Calculated properties

* LiAgS (space group Cmme): GGA-PBEsol cell volume per atom 18 A^3/atom
* hcp Zn (space group P63/mmc), initial space group Cmcm: GGA-PBEsol cell volume per atom 14 A^3/atom; vs lab value: volume = 15.21 Å³/atom (diffraction)
* Cs4Cu4SeTe3 (space group Cm), uniaxial [100] strain of -4.5%: r²SCAN cell volume per atom 40 A^3/atom
* CoV (space group P4/mmm): HSE06 cell volume per atom 11 A^3/atom
* Al3InP4 (space group Pmm2): r2SCAN+D3(BJ)-ATM cell volume per atom 21 A^3/atom
* AgAuPd2Sc2 (space group Amm2): GGA-PBEsol cell volume per atom 17 A^3/atom
* Ni2Sb2Sr (space group P-3m1): PET-OMat-S (machine-learned potential) cell volume per atom 24 A^3/atom
* Au3Cu (space group Pm-3m): EAM (force field) cell volume per atom 15 A^3/atom; vs lab value: volume = 15.76 Å³/atom (diffraction)